formula  space group  case  functional  remark  result  experiment
Cr2F9  P1  -  r2SCAN+U  -  E_f -2.40 eV atom⁻¹  -
K3PrO3  C2/m  -  DFT (r2SCAN)  4f levels left out  calculated minimum direct band gap 2.52 eV  -
caesium silver indium bromide  P4/mmm  -  HSEsol  -  E_f -1.29 eV atom⁻¹  -
manganous oxide  Pmn21  -  DFT (r2SCAN)  -  E_f -1.86 eV atom⁻¹  MnO (cubic, Fm-3m): formation enthalpy = -385 kJ/mol, or -2 eV/atom (298 K)
Na2AuSb  Cmcm  -  DFT (r2SCAN)  -  average volume per atom 25.7 Å³ per atom  volume = 25.62 Å³/atom (diffraction)
Na2NiAs2  Cmcm  -  DFT (r2SCAN)  -  calculated band-gap energy 0.59 eV  -
NbVCl6  P-31m  -  r2SCAN+rVV10  -  calculated band-gap energy 0.38 eV  -
ordered CsIn0.5Ga0.5Br3  Fm-3m  -  DFT (r2SCAN)  -  calculated band-gap energy 0.67 eV  -
K2InH2(BH4)  P21/m  -  DFT (r2SCAN)  -  E_f -0.35 eV atom⁻¹  -
potassium lithium sulphate  P63  -  DFT (r2SCAN)  -  mass per unit volume 2.40 g/cm³; energy above the lowest-energy combination of other phases -7 meV per atom; cohesive energy of the solid 4.42 eV atom⁻¹  density = 2.393 g/cm³
Tl2AuBr3  R-3  -  hybrid DFT (HSE06)  -  calculated band-gap energy 2.66 eV  -
Fe9Co4Si3  R-3m  -  DFT (r2SCAN)  -  magnetic moment per atom 1.70 μB per atom  -
LuBi2O4I  P4/mmm  -  vdW-DF-cx  -  calculated band-gap energy 1.50 eV  -
MoP  Pnma  -  DFT (r2SCAN)  -  average volume per atom 14.5 Å³ per atom  MoP (P-6m2): volume = 14.35 Å³/atom (diffraction)
InPS4  I-4  start: r²SCAN  G0W0 from r2SCAN  -  lowest direct QP gap from one-shot GW starting from r2SCAN 4.09 eV; direct QP gap minus fundamental QP gap (G_0W_0 from r2SCAN) 0.19 eV  band gap = 3.44 eV
MnSiO2(OH)2  P21  -  DFT (PBE)  -  E_f -1.71 eV atom⁻¹  -
TlScTe2  R-3m  -  DFT (r2SCAN)  -  average volume per atom 31.9 Å³ per atom  -
lithium zinc arsenide  P4/nmm  -  r2SCAN+rVV10  -  mass per unit volume 4.75 g/cm³; cohesive energy of the solid 2.66 eV atom⁻¹  LiZnAs (zincblende, F-43m): density = 4.58 g/cm³
TlFeCl3F  Pm  -  hybrid DFT (HSE06)  -  E_f -1.45 eV atom⁻¹  -
Li5Fe3Ga2O10  Pm  -  r2SCAN+U  -  site magnetic moment (max.) 3.72 μB; energy of the lowest non-ferromagnetic order relative to the ferromagnetic state -231.4 meV per magnetic atom  -
KAgS  P63/mmc  -  HSEsol  -  magnetic moment per atom 0.00 μB per atom  -
Cd(OCN)2  C2/m  -  r2SCAN+rVV10  -  mass per unit volume 3.37 g/cm³; energy above the lowest-energy combination of other phases 151 meV per atom; cohesive energy of the solid 5.16 eV atom⁻¹  -
CeRhTl5  P4/mmm  -  DFT (r2SCAN)  -  average volume per atom 25.5 Å³ per atom  -
NiPd  P4/nmm  -  DFT (r2SCAN)  -  calculated band-gap energy 0.00 eV  -
BaCuMnO3  C2/c  -  DFT (r2SCAN)  -  average volume per atom 15.4 Å³ per atom  -
Li3Ni2AlO6  C2/m  -  r2SCAN+U  -  average volume per atom 8.2 Å³ per atom  -
vanadium trifluoride  Pm-3m  -  DFT (r2SCAN)  -  saturation magnetic polarisation J_s 0.41 T; magnitude of the spin polarization at the Fermi level 100 %; energy of the lowest non-ferromagnetic order relative to the ferromagnetic state 25 meV per magnetic atom  -
ErOBr  P4/nmm  -  DFT (PBE)  -  average volume per atom 22.9 Å³ per atom  -
CsNaNpS3  Cmcm  -  DFT (r2SCAN)  -  site magnetic moment (max.) 2.99 μB  -
dysprosium metaborate  C2  -  r2SCAN+rVV10  -  mass per unit volume 4.39 g/cm³  -
sodium tetrafluoridobromate(III)  I4/mcm  -  r2SCAN+rVV10  -  magnetic moment per atom 0.00 μB per atom  -
ScAlSi  Pnma  -  DFT (r2SCAN)  -  E_f -0.59 eV atom⁻¹  -